crystal; space group; case; theory; remark; result; lab value
trigonal europium iridium phosphide (EuIr2P2); No. 154; -; r2SCAN; -; E_f -1.09 eV/atom; -
monoclinic Sn4TeS3; No. 6; -; HSE06; -; theoretical band-gap energy 0.83 eV; -
triclinic Tm4B3C4; No. 2; -; r2SCAN, from the optical spectrum; -; free-carrier plasma frequency ω_p 3.40 eV; -
Ho2V2C3; C2/m; (10-1) surface; r2SCAN; -; surface energy per unit area 2.02 J m⁻²; -
rhombohedral strontium gallium oxide (Sr3Ga2O6); No. 148; -; HSE06; -; theoretical band-gap energy 4.44 eV; -
orthorhombic lanthanum silver silicide (LaAg4Si2); No. 65; -; r2SCAN, from the optical spectrum; -; free-carrier plasma frequency ω_p 5.08 eV; -
monoclinic lanthanum magnesium titanate; No. 14; -; strained cells' stresses (r2SCAN+U); -; longitudinal (P-wave) modulus fed into AMSET 279 GPa; -
monoclinic barium vanadium oxide (BaV3O8); No. 11; -; r2SCAN+U; without scattering by spins; "r2SCAN+U phonon thermal conductivity in the a direction at 300 K from Boltzmann transport theory 1.29 W/m-K; b-axis κ_L at 300 K from the phonon BTE with r2SCAN+U 2.01 W/m-K; κ_L along c at 300 K (r2SCAN+U, phonon BTE) 0.90 W/m-K; r2SCAN+U Boltzmann-transport lattice thermal conductivity κ_l along the highest-κ direction at 300 K 2.01 W/m-K; average lattice thermal conductivity of the isotopically pure crystal at 300 K (BTE, r2SCAN+U) 1.39 W/m-K"; -
tetragonal CuPN2; No. 122; -; r2SCAN+rVV10; -; "modulus of rigidity (G) 108 GPa; Young modulus 280 GPa"; -
CsCl-type ScIr; -; (111) surface plane; r2SCAN; -; surface energy per unit area 2.32 J m⁻²; -
CdZn4Se4S; Imm2; -; r2SCAN; -; r2SCAN Boltzmann-transport lattice thermal conductivity κ_l along the best-conducting direction at 300 K 11.05 W/m-K; -
YRh2; Fd-3m; -; r2SCAN; -; E_f -0.77 eV/atom; formation enthalpy -196 kJ/mol (by direct-synthesis calorimetry)
hexagonal zirconium monophosphide; No. 194; (20-21) surface plane; r2SCAN; -; surface energy per unit area 1.49 J m⁻²; -
rhombohedral KNiAsO4; No. 148; -; r2SCAN+U; -; atomic volume 14.7 Å3/atom; -
rhombohedral Sr2IrCu intermetallic; No. 160; -; the Boltzmann equation for a metal (on r2SCAN's electron-phonon coupling, with PBEsol's spin-orbit correction); -; "r2SCAN electron mean free path at 300 K, including any spin-orbit correction 33.9 nm; ρ_ph(300 K) 26.23 μΩ-cm; r2SCAN square-wire resistivity ρ (w = 8 nm, T = 300 K, any SOC correction included) 60.6 μΩ-cm; Drude momentum relaxation time of electrons at 300 K in r2SCAN, with any spin-orbit coupling correction included 40.1 fs; maximum-to-minimum directional resistivity ratio from r2SCAN with any spin-orbit coupling correction 1.88; r2SCAN electron-phonon resistivity at 300 K in the lowest-resistivity direction, including any SOC correction 18.05 μΩ-cm"; -
monoclinic bismuth copper oxide (BiCuO2); No. 11; -; vdW-DF3-opt2; -; "density 7.76 g/cm^3; decomposition energy (negative if stable) 16 meV atom⁻¹"; -